{"compound": "TiOsFeAl", "space_group": "F-43m", "method": "DFT (PBEsol)", "elastic modulus C12 [GPa]": 163.1, "elastic modulus C44 [GPa]": 122.8, "maximum site-projected spin moment [Bohr magnetons]": 0.855, "Poisson's ratio (Voigt–Reuss–Hill average)": 0.291, "aggregate compressional wave velocity VP [km/s]": 5.996, "transverse wave speed cT in a polycrystalline solid [km/s]": 3.254}
{"compound": "cubic MgNbCo2", "space_group": "Fm-3m", "method": "DFT (r2SCAN)", "elastic modulus C12 [GPa]": 110.7, "elastic modulus C44 [GPa]": 98.71, "maximum site-projected spin moment [Bohr magnetons]": 0.898, "Poisson's ratio (Voigt–Reuss–Hill average)": 0.268, "aggregate compressional wave velocity VP [km/s]": 6.196, "transverse wave speed cT in a polycrystalline solid [km/s]": 3.487}
{"compound": "fcc cobalt", "expt.": "C12 160 GPa (298 K), C44 92 GPa (298 K), Poisson's ratio 0.337 (β (fcc), 298 K); Co (P63/mmc): longitudinal speed of sound 5.73 km/s (298 K), transverse speed of sound 3 km/s; Co (cubic close-packed (fcc), nanocrystalline, Fm-3m): ordered moment 1.8 μB (film, 21.6 nm, for Co, 300 K, SQUID magnetometry)", "method": "DFT (LDA)", "elastic modulus C12 [GPa]": 212.2, "elastic modulus C44 [GPa]": 181.7, "maximum site-projected spin moment [Bohr magnetons]": 1.554, "Poisson's ratio (Voigt–Reuss–Hill average)": 0.292, "aggregate compressional wave velocity VP [km/s]": 6.654, "transverse wave speed cT in a polycrystalline solid [km/s]": 3.606}
{"compound": "tetragonal ZrFe2In", "space_group": "P4/mmm", "method": "DFT (r2SCAN)", "remark": "doubtful: it relaxed to a cell whose proportions differ from the given one's by over 8%", "elastic modulus C12 [GPa]": 106.4, "elastic modulus C13 [GPa]": 82.28, "elastic modulus C33 [GPa]": 113.5, "elastic modulus C44 [GPa]": 71.58, "maximum site-projected spin moment [Bohr magnetons]": 2.783, "element-resolved orbital moment for the most magnetic element [Bohr magnetons]": 0.068}
{"compound": "tetragonal MnFePd2", "space_group": "I4/mmm", "system": "same cell size and shape as TiFePd2", "method": "DFT (PBEsol)", "elastic modulus C12 [GPa]": 147.2, "elastic modulus C13 [GPa]": 124.3, "elastic modulus C33 [GPa]": 230.3, "elastic modulus C44 [GPa]": 81.80, "maximum site-projected spin moment [Bohr magnetons]": 3.626, "Poisson's ratio (Voigt–Reuss–Hill average)": 0.329}
{"compound": "cubic HfCo3", "space_group": "Pm-3m", "method": "DFT (PBEsol)", "elastic modulus C12 [GPa]": 168.9, "elastic modulus C44 [GPa]": 116.2, "maximum site-projected spin moment [Bohr magnetons]": 0.984, "Poisson's ratio (Voigt–Reuss–Hill average)": 0.319, "aggregate compressional wave velocity VP [km/s]": 5.128, "transverse wave speed cT in a polycrystalline solid [km/s]": 2.646}
{"compound": "cubic TiFeCoGe", "space_group": "F-43m", "system": "same cell size and shape as CrFeCoGe", "method": "DFT (PBEsol)", "elastic modulus C12 [GPa]": 245.4, "elastic modulus C44 [GPa]": 143.4, "maximum site-projected spin moment [Bohr magnetons]": 0.594, "Poisson's ratio (Voigt–Reuss–Hill average)": 0.346, "aggregate compressional wave velocity VP [km/s]": 6.849, "transverse wave speed cT in a polycrystalline solid [km/s]": 3.322}
{"compound": "trigonal Ni2Pt", "space_group": "P-3m1", "system": "same cell size and shape as Ir2Pt", "method": "DFT (PBEsol)", "elastic modulus C12 [GPa]": 65.31, "elastic modulus C13 [GPa]": 43.66, "elastic modulus C33 [GPa]": 146.4, "elastic modulus C44 [GPa]": 39.74, "maximum site-projected spin moment [Bohr magnetons]": 0.796, "Poisson's ratio (Voigt–Reuss–Hill average)": 0.256}